Computed values

HSE gives a carbon dopant on an oxygen site (site 2 of 8) in triclinic BiO4Ta (space group P-1) (6.25% C doping) a computed maximum bandgap in the neighbourhood of the Fermi energy of 1.964 eV, a computed energy gap between occupied and unoccupied states of 1.964 eV and a total spin magnetic moment of the cell of 2 μB. In the lab, undoped BiO4Ta (P-1) shows a band gap of 3.06 eV (powder, UV-vis diffuse reflectance).